First-principles data

orthorhombic In₂Te₂S (space group Imm2, orthorhombic) was studied in DFT-HSE06, where its aa component of the lattice thermal conductivity tensor at 300 K (phonon Boltzmann equation, DFT-HSE06) equals 5.76 W m-1 K-1, its lattice thermal conductivity along the b axis at 300 K from the Boltzmann transport equation with HSE06 equals 2.67 W m-1 K-1, its lattice thermal conductivity along the c axis at 300 K (BTE, HSE06) equals 2.21 W m-1 K-1, its phonon mean free path at 50% cumulative lattice thermal conductivity at 300 K (BTE, HSE06) equals 46.0 nm, its orientation-averaged phonon thermal conductivity at 300 K excluding phonon-isotope scattering (BTE with the HSE06 hybrid functional) equals 3.58 W m-1 K-1 and its fractional four-phonon scattering rate Γ4/Γ_tot of heat-carrying phonons at 300 K from the HSE06 Boltzmann transport equation (BTE) equals 24.8 %. hexagonal KNi₃S₃ (space group P6₃/m, hexagonal) was studied in r2SCAN+rVV10, from the Fermi surface, where its mean intraband plasma frequency equals 2.41 eV. tetragonal Nb₄W₅ (space group I4/mmm, tetragonal) was studied in DFT-r2SCAN, where its ρ_calc equals 14.28 g/cc, its energy above the convex hull of competing phases equals 19 meV/atom, its crystal binding energy relative to isolated atoms equals 7.32 eV/atom and its DOS at EF equals 0.52 per eV per atom. Within Boltzmann equation in the hybrid HSE06, GaSi3C3N (space group Pm) is found to have a coherence fraction κC/κL at 300 K (HSE06, BTE) of 0.04 %, a ratio of maximum to minimum directional lattice thermal conductivity at 300 K from the Boltzmann transport equation with HSE06 of 1.34, a lowest principal lattice thermal conductivity (LTC) at 300 K from an HSE06 phonon BTE calculation of 149.43 W m-1 K-1, an average phonon broadening relative to mode frequency at 300 K from the BTE with the HSE06 hybrid functional of 0.22 % and an orientation-averaged phonon thermal conductivity at 300 K calculated with the HSE06 hybrid functional of 169.3 W m-1 K-1. Within DFT-r2SCAN, the (100) surface of Co2P (space group Pnma) is found to have an E_surf of 1.94 J/m2. orthorhombic CuPdS₂ (space group Pmna, orthorhombic) was studied in DFT-r2SCAN, where its r2SCAN BTE mean free path Λ50 at 50% thermal conductivity accumulation at 300 K equals 72.5 nm and its four-phonon (4ph) share of scattering among the phonons responsible for heat transport at 300 K from the Peierls–Boltzmann equation in r2SCAN equals 10.9 %. tetragonal MgCdGe₂As₄ (space group I-4, tetragonal) was studied in r2SCAN+rVV10, where its ρ_calc equals 4.90 g/cc, its energy above the convex hull of competing phases equals 6 meV/atom and its crystal binding energy relative to isolated atoms equals 3.18 eV/atom. tetragonal Sr₅Ag₂O₈ (space group I4/mmm, tetragonal) was studied in DFT-r2SCAN, where its lattice thermal conductivity κa at 300 K from r2SCAN BTE calculations equals 4.24 W m-1 K-1, its b-axis lattice thermal conductivity at 300 K from the Boltzmann transport equation with r2SCAN equals 4.24 W m-1 K-1, its lattice thermal conductivity along [001] at 300 K obtained by solving the BTE with r2SCAN force constants equals 4.99 W m-1 K-1, its r2SCAN BTE mean free path Λ50 at 50% thermal conductivity accumulation at 300 K equals 16.9 nm, its isotopically pure average lattice thermal conductivity at 300 K (r2SCAN, BTE) equals 4.50 W m-1 K-1 and its four-phonon (4ph) share of scattering among the phonons responsible for heat transport at 300 K from the Peierls–Boltzmann equation in r2SCAN equals 9.3 %. cubic potassium hexafluorogallate (space group Fm-3m, cubic) was studied in DFT-r2SCAN, where its net magnetization equals 0.00 μB/atom. trigonal MgPd₂Sn₂ (space group P-3m1, trigonal) was studied in r2SCAN, from the optical spectrum, where its free-carrier plasma frequency ωp equals 4.83 eV. tetragonal Al₂SbP (space group I-42d, tetragonal) was studied in strained cells' stresses (r2SCAN), where its longitudinal elastic constant supplied to AMSET equals 126 GPa. monoclinic CdZn₂S₃ (space group Cc, monoclinic) was studied in r2SCAN+rVV10, where its ρ_calc equals 4.46 g/cc, its energy above the convex hull of competing phases equals 9 meV/atom and its crystal binding energy relative to isolated atoms equals 3.21 eV/atom. orthorhombic Y₃Mg₂Zn₉ (space group Immm, orthorhombic) was studied in r2SCAN+rVV10, where its mean atomic volume equals 18.2 Å^3/atom. rhombohedral ScTiNi₂Sn₂ (space group R3m, rhombohedral) was studied in Ziman's formula (on r2SCAN's electron-phonon coupling, with PBEsol's spin-orbit correction), where its phonon-limited TCR at 300 K (r2SCAN, including any SOC correction) equals 0.372 % per K. Within AMSET without the carriers' screening of phonons (r2SCAN's bands fitted to HSE06's, with spin-orbit coupling), tetragonal Bi₂CdO₂Se₂ (space group P4₂/nmc, tetragonal) is found to have a relative contribution of polar optical phonons to electron scattering in the pure crystal at 900 K of 96 %, an n-type power factor anisotropy at 900 K (AMSET, best-axis peak over worst-axis value at the same doping) of 10.0, an AMSET power factor at 900 K and optimal electron doping along the most favourable axis of 10.9 μW/(cm K²), an electron conductivity σn at 900 K (10¹⁹ electrons/cm³, AMSET) of 21 S/cm and a μe (n = 10¹⁹ cm⁻³, 900 K, AMSET) of 13 cm²/Vs. The (001) surface of CuCd2GaSe4 (space group I-42m) was studied in DFT-r2SCAN, where its E_surf equals 0.54 J/m2. Within G₀W₀@r2SCAN, MgAl2GeN4 (space group I-42m) is found to have a theoretical difference between the direct and fundamental G0W0 band gaps without excitonic effects of 0.00 eV. Within DFT-HSE06, chalcopyrite copper aluminum disulfide is found to have a mean atomic volume of 18.7 Å^3/atom. In experiments on it, the volume is 18.57 Å³/atom (diffraction). Rh2O3(II)-type gallium oxide was studied in DFT-r2SCAN, where its lattice thermal conductivity κa at 300 K from r2SCAN BTE calculations equals 9.44 W m-1 K-1, its b-axis lattice thermal conductivity at 300 K from the Boltzmann transport equation with r2SCAN equals 10.11 W m-1 K-1, its lattice thermal conductivity along [001] at 300 K obtained by solving the BTE with r2SCAN force constants equals 8.93 W m-1 K-1, its r2SCAN BTE mean free path Λ50 at 50% thermal conductivity accumulation at 300 K equals 36.6 nm, its isotopically pure average lattice thermal conductivity at 300 K (r2SCAN, BTE) equals 9.57 W m-1 K-1 and its four-phonon (4ph) share of scattering among the phonons responsible for heat transport at 300 K from the Peierls–Boltzmann equation in r2SCAN equals 4.0 %. Measurements on Ga2O3 (β, C2/m) find a thermal conductivity of 0.2 W/(cm K), or 20 W/(m K) and a thermal conductivity of 21 W/(m K). Within Boltzmann equation in r2SCAN, SrTe2 (space group I4/mcm) is found to have a ratio of coherence conductivity κc to total lattice thermal conductivity κL at 300 K (BTE with the r2SCAN functional) of 5.67 %, a ratio of the largest to the smallest principal lattice thermal conductivity at 300 K calculated with r2SCAN of 1.19, a κ_lat along the lowest-conductivity axis (T = 300 K, r²SCAN) of 1.49 W m-1 K-1, an average frequency-normalised phonon broadening at 300 K at the r2SCAN level of 2.5 % and a Tr(κL)/3 at 300 K from DFT (r2SCAN) and the Boltzmann transport equation of 1.69 W m-1 K-1. hexagonal Nb₄GaC₂ (space group P6₃/mmc, hexagonal) was studied in DFT-r2SCAN, where its modulus of rigidity equals 116 GPa and its E-modulus equals 293 GPa. Within DFT-HSE06, Cd2ZnO3 (space group Imm2) is found to have a theoretical min. direct gap of 1.27 eV, a bandgap calculated with spin–orbit coupling (SOC) of 1.27 eV, a ρ_calc of 6.37 g/cc and an energy above the convex hull of competing phases of 40 meV/atom. Within r2SCANh, orthorhombic La₂SnO₅ (space group Pnma, orthorhombic) is found to have a total (electronic + ionic) dielectric constant of 19.8. rhombohedral Sr₄TeSe₃ (space group R3m, rhombohedral) was studied in r2SCAN+rVV10, where its net magnetization equals 0.00 μB/atom. orthorhombic Ti₃GeN (space group Cmcm, orthorhombic) was studied in DFT-r2SCAN, where its electrical resistivity of a square nanowire 8 nm wide at 300 K (r2SCAN, with any SOC correction) equals 23.0 μΩ·cm, its electron momentum relaxation time at 300 K (Drude model) equals 14.99 fs, its phonon contribution to the resistivity at 77 K from Ziman's formula with the r2SCAN functional and any spin-orbit coupling (SOC) correction equals 2.61 μΩ·cm, its plasma energy ħω_p (r2SCAN) equals 3.26 eV, its phonon-limited TCR at 300 K (r2SCAN, including any SOC correction) equals 0.415 % per K and its maximum-to-minimum directional resistivity ratio from r2SCAN with any spin-orbit coupling correction equals 4.32. monoclinic AgCrF₄ (space group P2₁/c, monoclinic) was studied in DFT-r2SCAN, where its maximum phonon frequency ω_max at the Gamma point (no NAC) equals 599 cm⁻¹, its ratio of strongest-line to total infrared intensity (I_max/I_tot) equals 31 %, its IIR of the most intense line equals 572 km/mol per formula unit, its volume-normalized sum of all IR mode intensities equals 24.07 km/mol per Å³ and its frequency of the most intense IR-active mode equals 557 cm⁻¹. beta-gold monoselenide (space group C2/m, monoclinic) was studied in r2SCAN+rVV10, where its r2SCAN BTE mean free path Λ50 at 50% thermal conductivity accumulation at 300 K equals 33.0 nm and its four-phonon (4ph) share of scattering among the phonons responsible for heat transport at 300 K from the Peierls–Boltzmann equation in r2SCAN equals 12.0 %. tetragonal BaSr₃Ti₄O₁₂ (space group P4/mmm, tetragonal) was studied in DFT-HSE06, where its net magnetization equals 0.00 μB/atom. AuCu3-type ScIn3 (space group Pm-3m) was studied in r2SCAN+rVV10, where its ρ_calc equals 7.26 g/cc, its energy above the convex hull of competing phases equals -23 meV/atom, its crystal binding energy relative to isolated atoms equals 3.45 eV/atom and its DOS at EF equals 0.51 per eV per atom. YBiO3 (space group R3c) was studied in HSE06 with spin-orbit coupling, where its difference between the minimum direct gap and the fundamental gap (HSE06+SOC) equals 0.15 eV, its valence-band-edge valley splitting calculated with HSE06 equals 13 meV and its Rashba character of the spin texture around the conduction band minimum in HSE06 equals 66 %. tetragonal MgCdZn₂Te₄ (space group I-4, tetragonal) (temperature: 900, bands: hse06, carriers: electrons, doping: 19) was studied in phonons at Γ and the response to a field (r2SCAN+rVV10), where its AMSET input static dielectric constant ε0 equals 9.5 and its effective polar phonon frequency in energy units equals 25 meV. Within derived from AMSET without the carriers' screening of phonons (r2SCAN's bands fitted to HSE06's, with spin-orbit coupling), and from the phonons' Boltzmann equation (r2SCAN), orthorhombic MgSn₂O₃ (space group Pnma, orthorhombic) is found to have a dimensionless figure of merit at 600 K, optimized over hole concentration, with the phonon thermal conductivity scaled from 300 K of 0.109.